Calculated properties

| crystal | space group | case | experiment | theory | remark | result |
|---|---|---|---|---|---|---|
| intermetallic Gd3Al | P4mm, no. 99 | - | - | PBEsol+U | not the ground state | density of states within about 0.4 eV of the Fermi level 0.999 states/eV per atom; largest spin moment on one atom 7.082 μB |
| Ta3Hf3GeSi2 | P-62m | - | - | GAM | - | formation energy -0.54 eV per atom |
| Pd2NiSn4 | R-3m | +1.5% uniaxial strain along [1-100] | - | DFT-PBEsol | - | density of states within about 0.2 eV of the Fermi level 0.371 states/eV per atom; energy relative to the unstrained cell 1.101 meV/atom; uniaxial stress, positive in tension 1.165 GPa |
| ordered Cd0.5Zn0.5Se | Pna21, no. 33 | fixed CdZnS2 cell | unstrained Cd0.5Zn0.5Se (alloy, F-43m): band gap = 2.1 eV (experimental value quoted from Adachi's 2009 compilation) | DFT-PBEsol | - | calculated band gap 1.27 eV |
| Li4SnSiS6 | P1 | - | - | DFT-r2SCAN | - | onset of strong absorption (10 per μm) 3.251 eV; reflectance at 589 nm 15.71 %; refractive index at 589 nm 2.313; extinction coefficient at 589 nm 0.000; refractive index at 193 nm 2.352; extinction coefficient at 193 nm 1.177 |
| strontium vanadium nitride (Sr3VN3) | Cmcm, no. 63 | - | - | DFT-r2SCAN | - | electron effective mass 0.97 electron masses |
| silver gallium sulfide (AgGaS2) | R-3m, no. 166 | - | AgGaS2 (I-42d): volume = 21.30 Å³/atom (diffraction) | r²SCAN+rVV10 | - | volume 20.1 Å³ per atom |
| intermetallic Pt3Pb7 | Im-3m, no. 229 | - | - | DFT-PBEsol | - | density of states within about 0.4 eV of the Fermi level 0.488 states/eV per atom |
| intermetallic TiPd2Ag4 | C2/m, no. 12 | pressure: 20 GPa | - | DFT-r2SCAN | - | longest distance from Ti to its first shell of neighbours 2.813 Å; change in volume -10.79 % |
| C6H20Cl2N2O10 | C2/c, no. 15 | - | - | PBE0-1/3 | - | calculated band gap 9.29 eV |
| ordered ZrS1.2Te0.8 | P3m1, no. 156 | - | - | DFT (LDA) | doubtful: it includes the strain energy of another functional's geometry | formation energy -1.47 eV per atom |
| wurtzstannite Cu2CdGeS4 | - | [001] axis strained uniaxially by -0.8% | Cu2CdGeS4 (Pmn21): a = 7.705 Å (powder X-ray diffraction, on the paper's own axes); unstrained Cu2CdGeS4 (orthorhombic, Pmn21): density = 4.6 g/cm³ (from X-ray cell) | DFT-HSE06 | - | lattice constant a 7.756 Å; lattice constant b 6.594 Å; lattice constant c 6.267 Å; density 4.563 g/cm³; mean distance to the nearest neighbour 2.288 Å; shortest distance from S to its first shell of neighbours 2.228 Å |